Within DFT (r2SCAN), Nb-site Hf in Ta₅NbC₆ (tantalum niobium carbide) (space group P3̄m1) (site fraction 1/4) is found to have a density of states within about 0.4 eV of the Fermi level of 0.290 states/eV per atom.

Experiment gives Mg2GeO4 (Fd-3m) a volume of 10.01 Å³/atom (diffraction). Mg2GeO4 (space group Pnma) was studied in SevenNet-0 (machine-learned potential), where its volume equals 11.3 Å³/atom.

Within hybrid DFT (HSE06), SrCa₂Ga₂ intermetallic (space group I4/mmm) (remark: doubtful: it includes the strain energy of another functional's geometry) is found to have a formation energy of -0.28 eV/atom.

Within DFT (r2SCAN), Ga substituting for Ge in La10Ge3As3 (space group P-62m) (1 in 6) is found to have a lattice constant a of 9.079 Å, a lattice constant c of 6.684 Å, a mean distance from the doped site to its 9 nearest neighbours of 3.316 Å and a change in volume per atom of 0.402 %.